Simulation summary

Calculations on B1 barium oxide with PBE (remark: without LO-TO splitting) yield a highest phonon wavenumber at q = 0 (without LO–TO splitting) of 87 cm-1. When BaO (Fm-3m) is measured, the highest zone-centre phonon is 146 cm⁻¹ (infrared TO mode).